{"compound": "PbSi8C", "space_group": "No. 160", "method": "r2SCAN meta-GGA", "atomic volume [A^3/atom]": 19.7}
{"compound": "Ti", "space_group": "P6/mmm", "system": "-0.75% uniaxial strain along [0001]", "method": "PET-MAD-S 1.6 (machine-learned potential)", "remark": "without LO-TO splitting", "highest optical phonon frequency at Γ [cm⁻¹]": 222}
{"compound": "GaAl3AsSb3", "space_group": "R3m", "system": "+3% uniaxial strain along [1-100]", "method": "PET-OMat-S+D3(BJ) (machine-learned potential)", "atomic volume [A^3/atom]": 27.8}
{"compound": "MoPd3", "space_group": "P63/mmc", "method": "PET-OMat-S (machine-learned potential)", "B0 [GPa]": 212}
{"compound": "AlScGe", "space_group": "No. 139", "method": "r2SCAN meta-GGA", "bulk resistivity at room temperature [μΩ cm]": 24.4}
{"compound": "GeBi2Te4", "space_group": "No. 166", "system": "uniaxial strain ε = -0.5% along [0001]", "method": "r2SCAN+rVV10", "remark": "without LO-TO splitting", "highest optical phonon frequency at Γ [cm⁻¹]": 153, "experiment": "unstrained GeBi2Te4 (R-3m): highest zone-centre phonon 152 cm⁻¹ (single crystal, 300 K, Raman scattering)"}
{"compound": "ZnBe2", "space_group": "No. 227", "method": "r2SCAN meta-GGA", "electron-phonon coupling constant λ": 0.247, "electron mean free path (EMFP) at 300 K [nm]": 20.88}
{"compound": "NbTiCN", "space_group": "No. 119", "method": "SCAN", "calculated band-gap energy [eV]": 0.00}
{"compound": "Au3RhHf2", "space_group": "No. 99", "system": "uniaxial strain ε = -1% along [110]", "method": "SevenNet-0 (machine-learned potential)", "remark": "without LO-TO splitting", "highest optical phonon frequency at Γ [cm⁻¹]": 159}
{"compound": "indium sulfide", "space_group": "No. 12", "method": "r2SCAN meta-GGA", "lowest zone-centre optic mode frequency (negative when imaginary) [cm⁻¹]": 43.51}
{"compound": "quaternary Heusler CoFeCrGe", "method": "DFT (PBEsol)", "B0 [GPa]": 242}
{"compound": "Mg6NPSb2", "space_group": "No. 225", "method": "SevenNet-l3i5 (machine-learned potential)", "enthalpy of formation [eV per atom]": -0.54}